SnSi₂Ge₃ (P3m1), neutral Sn on the Ge site (next to 1 Si and 3 Sn), 24-atom cell, from the pure elements | DFT-PBEsol | energy of formation 0.62 eV
ZrHf₂C₃ (P3̄m1), (101̄0) surface plane, 8.5 Å film | DFT-PBE (remark: doubtful: it includes the strain energy of another functional's geometry) | surface energy σ 3.93 J m⁻²
Na2Cu2TeO6 (C2/m), neutral Na vacancy, 33-atom cell | PBE0+D4 | calculated largest energy gap near the Fermi level 2.574 eV | calculated occupied-unoccupied gap 0.000 eV | net μ_spin per cell 1 μ_B | largest local magnetic moment (spin contribution) 0.742 μ_B
ordered AlSe₀.₈₇₅S₀.₁₂₅ (P3m1) | HSE06@PBE | calculated largest energy gap near the Fermi level 1.852 eV | calculated occupied-unoccupied gap 1.852 eV
InSc₂YN₄ (I4/mmm), (100) surface plane, 11.6 Å film | DFT-PBEsol | calculated band gap 0.90 eV
quaternary Heusler VFeCoAl (F-43m), (110) surface, 4.0 Å film | DFT-r2SCAN (remark: doubtful: it includes the strain energy of another functional's geometry) | surface energy σ 2.47 J m⁻²
Ni₂MgO₄ (I4₁/a) | mBJ | directional harmonic mean hole mass ⟨1/m_h*⟩⁻¹ 1.906 m0 | largest local magnetic moment (spin contribution) 1.038 μ_B
AlV₂O₄ (I4₁/amd) | DFT-r2SCAN | largest local magnetic moment (spin contribution) 1.783 μ_B
Sc3AlInN5 (Cm) | PET-MAD-S 1.6 (machine-learned potential) | E_form -1.55 eV atom⁻¹
AuCd-type PtMo, (001) surface plane, 14.7 Å film | DFT-PBEsol | surface energy σ 2.52 J m⁻²
TiSi (Cmmm), (010) surface plane, 12.7 Å film | vdW-DF-cx | DOS near E_F (about ±0.2 eV) 0.682 states/eV per atom
BAlAsBi (R3m), (112̄0) surface plane, 3.9 Å film | DFT-PBEsol | average nearest-neighbor distance ⟨d_NN⟩ 2.181 angstrom | distance between the top and bottom atomic planes of the slab 2.503 angstrom | minimum nearest-neighbour distance 2.010 angstrom
PtSn4 (Ccce) | PET-OMat-S (machine-learned potential) | volume 24.8 Å^3/atom [experimental value: volume = 23.39 Å³/atom (diffraction)]
In4AlP3Sb2 (Cm), neutral Al-on-In antisite (site 2 of 4), 30-atom cell, from the pure elements | SevenNet-l3i5+D3(BJ) (machine-learned potential) | energy of formation -0.50 eV
ordered Ga₀.₂Al₀.₈Sb (R3m), (112̄0) surface plane, 8.7 Å film | HSEsol | electron affinity (EA) 3.95 eV
Mo₂WTaSi₈ (Pmmm), neutral Ta on the Si site (next to 4 Mo, 5 Si and 1 Ta), 24-atom cell | AM05 | DOS near E_F (about ±0.4 eV) 0.252 states/eV per atom
Si₅C₃Ge₂ (C2) | DFT-PBE | calculated largest energy gap near the Fermi level 0.521 eV | calculated occupied-unoccupied gap 0.521 eV
Ga₅InAs₂Sb₄ (P1), neutral As on the Sb site (site 1 of 4), 24-atom cell | DFT-PBE | mean outward relaxation of the nearest neighbours around the defect -0.115 angstrom | greatest distance moved by any host atom 0.146 angstrom
HfO2, (100) film, about 8 Å thick, with Se for the outermost O | optB88-vdW | ionization energy 5.79 eV
Sc₉B₃In₂Sn (P3̄m1) | DFT-PBEsol (remark: doubtful) | DOS near E_F (about ±0.4 eV) 0.644 states/eV per atom
ZnHgCd₃Te₅ (R3m), (112̄0) surface plane, 6.9 Å film | DFT-PBE | ionization energy 5.22 eV
Co₄MoNb (F4̄3m), Fe dopant on a Co site, 25% Fe | DFT-PBEsol | a-axis lattice constant 6.628 angstrom | mean distance between the dopant and its 6 nearest neighbours 2.329 angstrom | ΔV_atom/V_atom 1.446 %
ordered In₀.₂Ga₀.₈P (R3m) | MACE-MPA-0 (machine-learned potential) (remark: without LO-TO splitting) | maximum zone-center phonon frequency (no LO-TO splitting) 362 cm⁻¹
SnGeSb₄Te₈ (Cm), 2D form, 1 layer | MACE-MPA-0+D3(BJ) (machine-learned potential) | E_form -0.09 eV atom⁻¹
InScY₂N₄ (Cm) | DFT-PBE | lowest optical phonon frequency at Γ (imaginary shown as negative) 101.7 cm⁻¹
β-NaFeO2-type MgSiN₂, (010) surface plane, 6.5 Å film | DFT-r2SCAN | surface energy σ 2.17 J m⁻²
AlGaInP₃ (Imm2) | DFT-r2SCAN | directional harmonic mean hole mass ⟨1/m_h*⟩⁻¹ 0.255 m0
andalusite (Al₂SiO₅), neutral O interstitial, 32-atom cell | HSE06@PBE | calculated largest energy gap near the Fermi level 5.396 eV | calculated occupied-unoccupied gap 5.396 eV [experimental value: undoped Al2SiO5 (andalusite, Pnnm): band gap = 9.2 eV (300 K, normal-incidence specular reflectance)]
ferroelectric NbLiO₃ (R3c) | DFT-PBEsol | volume 10.5 Å^3/atom [experimental value: volume = 10.62 Å³/atom (293 K, diffraction)]
zincblende AlN, C dopant on a N site, 1 in 27 | DFT-r2SCAN | substitution energy E_sub 5.18 eV
rock-salt PbSe (Fm-3m), (001) surface, 6.2 Å film | DFT-r2SCAN | surface energy σ 0.16 J m⁻²
Cu₃Ni₂ (Immm), (001) surface plane, 12.4 Å film | vdW-DF-C09 (remark: doubtful) | DOS near E_F (about ±0.2 eV) 0.867 states/eV per atom